Calculated properties

| formula | space group | case | method | result | measured |
|---|---|---|---|---|---|
| AuSn | P3m1 | - | PET-OMAD-S (machine-learned potential) | formation energy per atom 0.0 eV per atom | AuSn (P63/mmc): formation enthalpy = -30.5 kJ/mol, or -0.158 eV per atom (at 273 K, by metal solution calorimetry) |
| GaSBr | Pmmn | - | DFT (r2SCAN) | direction-averaged hole mass mh (harmonic mean) 0.722 m_0 | - |
| CoNi3Si8 | C2/m | -2% biaxial strain in the (100) plane | GFN1-xTB (tight binding) | V/N 14 Å3/atom | - |
| bcc Rb | - | - | PET-OMAD-S (machine-learned potential) | C11 4.36 GPa; C12 4.27 GPa; C44 1.75 GPa | C11 = 2.96 GPa (bcc), C12 = 2.44 GPa (single crystal, 298 K), C44 = 1.71 GPa (cubic, single crystal, 170 K) |
| HfTaSi₂ | R3̄m, no. 166 | +2% strain along the [112̄0] axis, no transverse cell relaxation | DFT-PBEsol | ⟨dNN⟩ 2.579 Å; shortest center-to-vertex distance in the Hf coordination polyhedron 2.636 Å; first-shell Hf bond distance (max.) 2.663 Å | - |
| LaRu₃Si₂ | P6/mmm, no. 191 | P63/mcm before relaxation | DFT-PBEsol | mass per unit volume 8.417 g/cm3; ⟨dNN⟩ 2.558 Å; lattice parameter along the a axis 5.623 Å; c-axis lattice parameter 3.590 Å; shortest interatomic distance involving Ru 2.420 Å | a = 5.676, c = 3.558 Å (powder XRD at room temperature) |
| ScCo₄Al₈ | I4/mmm, no. 139 | (110) biaxial strain, ε = +1.6% | DFT-PBEsol | lattice parameter along the a axis 8.396 Å; c-axis lattice parameter 5.109 Å; mass per unit volume 4.581 g/cm3; ⟨dNN⟩ 2.511 Å; shortest center-to-vertex distance in the Sc coordination polyhedron 2.799 Å; first-shell Sc bond distance (max.) 3.266 Å | - |
| Mn₂SeTe | R3m, no. 160 | ferromagnetic (101̄0) planes stacked antiferromagnetically | HSEsol | magnetic moment 0.0 Bohr magnetons per atom | - |